DFT results

Task: estimate the DFT-LDA result for monoclinic WSSe (space group Cm) (-1.6% (100) biaxial strain).
Answer: computed smallest direct gap 1.216 eV
Measurements on WSSe (alloy, P63/mmc) find an optical gap of 1.77 eV (1 layer, micro-photoluminescence peak).